Calculations on Ga3Mg2Lu3Li in #38 with r²SCAN yield an atomic volume of 21 Å³ per atom.
With r²SCAN+rVV10, we obtain for TaAgTl2S4 in #15 an atomic volume of 27 Å³ per atom. Experiment gives TaAgTl2S4 (P21/c) a volume of 25.83 Å³/atom (diffraction).
With r²SCAN+D4, we obtain for Au12Se2S5 in #3 an atomic volume of 25 Å³ per atom.
Calculations on Mn2Rb3As2Cl in #107 with r²SCAN+rVV10 yield an atomic volume of 30 Å³ per atom.
Calculations on Cr2TeO6 in #18 with r²SCAN+U yield an atomic volume of 10 Å³ per atom. In the lab, Cr2TeO6 (P42/mnm) shows a volume of 10.35 Å³/atom (diffraction).
With r²SCAN, we obtain for LiBC3 in Pmma an atomic volume of 9 Å³ per atom.
Calculations on CrGeO4 in I41/a with HSE yield an atomic volume of 9 Å³ per atom.
Calculations on AuK3H5 in #140 with GGA-PBEsol yield an atomic volume of 18 Å³ per atom.